Calculated properties

crystal & space group & case & experiment & method & remark & result \\
\hline
Hg2GeSiAs4 & No. 82 & under uniaxial strain of +2% in the [001] direction, other dimensions fixed & - & PET-OMat-S (machine-learned potential) & without LO-TO splitting & highest zone-center phonon 335 cm⁻¹ \\
ordered ZnS0.2Se0.8 & No. 160 & (11-20) in-plane biaxial strain of -2.4% & ZnS0.2Se0.8 (P63mc): band gap 2.84 eV (nanostructure, UV-vis absorption edge) & DFT (PBEsol) & - & calculated band gap 1.29 eV \\
trirutile-type Bi2MgO6 & - & +3% uniaxial deformation along [001] & - & DFT (r2SCAN) & - & lowest optical phonon at the zone centre (negative if imaginary) 69.30 cm⁻¹ \\
Ga2SeTe2 & No. 44 & - & - & DFT (LDA) & - & hole mass (harmonic mean over directions) 0.410 m_e; shear modulus (Hill average) 19.89 GPa; Young's modulus (Hill average) 49.46 GPa; Poisson's ratio (Hill average) 0.243; longitudinal speed of sound in a polycrystal 3.243 km/s \\
MoLi2NaF6 & No. 148 & under uniaxial strain of +3% in the [0001] direction, other dimensions fixed & - & LC-ωPBE & - & lowest optical phonon at the zone centre (negative if imaginary) 100.6 cm⁻¹ \\
In2Se & C2/m & on the lattice of In2Te & - & DFT (r2SCAN) & - & density of states within about 0.2 eV of the Fermi level 0.200 states/eV per atom \\
NiAg2Sn2 & P-6m2 & - & - & r2SCAN-L & - & density of states within about 0.2 eV of the Fermi level 0.400 states/eV per atom \\
Pt2TiZrSi2 & No. 115 & (001) in-plane biaxial strain of -3% & - & sX-LDA & - & calculated smallest direct gap 1.125 eV; energy relative to the unstrained cell 23.54 meV/atom; mean in-plane stress, positive in tension -7.098 GPa \\
ordered Sn0.25Si0.75 & No. 160 & same cell size and shape as GeSi3 & - & DFT (PBEsol) & - & density of states within about 0.2 eV of the Fermi level 0.122 states/eV per atom \\
Ta2CaO6 & No. 12 & - & - & HSE06+BSE & - & binding energy of the lowest direct exciton 1.027 eV; energy of the lowest bright exciton 5.231 eV; refractive index at 589 nm with excitons 2.040 \\
Zn2BeTe3 & No. 156 & - & - & PET-MAD-S 1.6+D3(BJ) (machine-learned potential) & - & lowest optical phonon at the zone centre (negative if imaginary) 43.93 cm⁻¹ \\
CsO4Br & No. 216 & - & - & DFT (PBEsol) & doubtful: two programs disagree under PBEsol; without LO-TO splitting & highest zone-center phonon 848 cm⁻¹ \\
CaSrSi & No. 131 & - & CaSrSi (Pnma): volume 30.63 Å³/atom (diffraction) & vdW-DF3-opt1 & - & volume 32.7 Å³ per atom \\
CoLaP & No. 109 & (001) in-plane biaxial strain of -1.6% & - & BEEF-vdW & - & density of states within about 0.2 eV of the Fermi level 0.952 states/eV per atom; energy relative to the unstrained cell 5.451 meV/atom; mean in-plane stress, positive in tension -2.944 GPa \\
Pb3Sn3Si4Ge2 & No. 8 & - & - & MACE-MPA-0 (machine-learned potential) & - & shear modulus (Hill average) 14.37 GPa; Young's modulus (Hill average) 38.73 GPa; highest zone-centre vibration of the computed cell 284.4 cm⁻¹; energy of mixing from Sn3Si2Ge and Pb3Si2Ge in the Imm2 structure 16.46 meV/atom; Poisson's ratio (Hill average) 0.348; longitudinal speed of sound in a polycrystal 3.237 km/s \\
Cr2YSiP & No. 107 & - & - & MACE-MPA-0 (machine-learned potential) & not the ground state & elastic constant C11 135.1 GPa; elastic constant C12 63.67 GPa; elastic constant C13 73.34 GPa; elastic constant C33 161.1 GPa; elastic constant C44 -8.05 GPa \\